F6 In1 K1 Rb2 (Fm-3m, No. 225), +2.4% biaxial strain in the (001) plane | SevenNet-l3i5 (machine-learned potential) | average volume per atom: 21.0 Å^3/atom [experiment: unstrained F6 In1 K1 Rb2 (Fm-3m): volume 18.78 Å³/atom (298 K, diffraction)]
Al$_2$NP (P$\bar{4}$m2, tetragonal) | r²SCAN | minimum optical phonon frequency ω$_{min}$ at the Γ point (imaginary modes negative): 130.3 cm^-1